Y2Hf2O5Se2 in I4/mmm, under an applied pressure of 4 GPa
functional: GGA-PBEsol
lowest ω_opt(Γ) (< 0 if imaginary): 51.04 1/cm
relative permittivity εr (electronic contribution, averaged over directions): 5.855
static refractive index n(0) averaged over directions: 2.420

Ge2MoCrTe6, sheet, +2% biaxial strain in its plane
functional: GGA-PBE
total magnetic moment per atom: 0.60 Bohr magnetons per atom

MgZnSSe in P3m1, +2.4% biaxial strain in the (0001) plane
functional: GW (G₀W₀@PBE)
theoretical energy gap: 3.18 eV

InGaN2 in P3m1
functional: rSCAN
direction-averaged hole mass mh (harmonic mean): 0.203 m₀

TlI, atomically thin sheet
functional: GGA-PBE
CBM depth below vacuum: 2.61 eV

Pb2Si4CGe5 in P3m1
functional: r2SCAN+rVV10
average DOS within approximately ±0.4 eV of the Fermi level: 0.303 states/eV per atom

Sn3S2Se in P-3m1
functional: MACE-MPA-0 (machine-learned potential)
atomic volume: 26.0 Å³ per atom

Ga3As2Sb in I-4m2
functional: r²SCAN
Debye temperature (elastic): 312.0 K

GaAlP2 in R3m, biaxially strained by +3% in the (11-20) plane, cell otherwise fixed
functional: PBE+D3(BJ)
direction-averaged hole mass mh (harmonic mean): 0.252 m₀

AuBiIn in F-43m
functional: PET-OMAD-S (machine-learned potential)
lowest ω_opt(Γ) (< 0 if imaginary): 91.87 1/cm

BaCoSnSe4 in I-4
functional: SevenNet-0 (machine-learned potential)
atomic volume: 28.4 Å³ per atom

Fe4Co4CN in P4/mmm
functional: GGA-PBEsol
remark: doubtful
maximum site-projected spin moment: 1.985 μB

Zr2NSe in P4/mmm, same cell size and shape as Zr2NS
functional: GGA-PBE
average DOS within approximately ±0.2 eV of the Fermi level: 0.540 states/eV per atom
mean carrier speed at the Fermi energy: 7.670 10⁵ m/s

cubic SrSi2
functional: WC
atomic volume: 22.9 Å³ per atom
observed: volume = 23.26 Å³/atom (diffraction)

Li4Au2AlPb in R3m
functional: PBEsol+D3(BJ)
remark: doubtful: it includes the strain energy of another functional's geometry
formation energy: -0.47 eV atom⁻¹

Y6ScInN8 in P2/m, -0.5% equibiaxial strain in (001)
functional: PET-OMat-S (machine-learned potential)
atomic volume: 14.0 Å³ per atom

Sr2ScMnO5F in Pmmm, on the lattice of Sr2GaMnO5F
functional: HSEsol
total magnetic moment per atom: 0.30 Bohr magnetons per atom

TiN
functional: PW91
formation energy: -1.80 eV atom⁻¹
observed: formation enthalpy = -80.5 kcal/mol, or -1.75 eV/atom (face-centred cubic)

epsilon-In2S3, +1.5% equibiaxial strain in (11-20)
functional: GGA-PBEsol
atomic volume: 22.2 Å³ per atom
observed: unstrained In2S3 (R-3c): volume = 21.83 Å³/atom (diffraction)

IrCu in P-6m2
functional: GGA-PBE
average DOS within approximately ±0.2 eV of the Fermi level: 1.209 states/eV per atom
mean carrier speed at the Fermi energy: 2.930 10⁵ m/s
Hill-averaged shear modulus GH: 86.83 GPa
E_VRH: 231.9 GPa
elastic stiffness coefficient c11: 424.5 GPa
elastic stiffness coefficient c12: 194.1 GPa

BaCuB2O5 in C2, +3% equibiaxial strain in (001)
functional: PET-OMat-S (machine-learned potential)
strain-induced change in total energy: 8.591 meV atom⁻¹
average of the two in-plane principal stresses (tension taken as positive): 3.369 GPa

In2GaAlSb4 in Pmm2, +1% uniaxial strain along [010]
functional: PBE+D3
theoretical energy gap: 0.33 eV

BiPd in Cmc21
functional: GGA-PBE
average DOS within approximately ±0.4 eV of the Fermi level: 0.470 states/eV per atom

RuCoNi2Si8 in P2/m, -3% biaxial strain in the (001) plane
functional: LDA
theoretical energy gap: 0.00 eV